CsBaFe3F12 (C2/c): theory against experiment

Volume
- calculated, r2SCAN+U: 15.91 Å³/atom
- expt.: 15.68 Å³/atom (130 K, diffraction)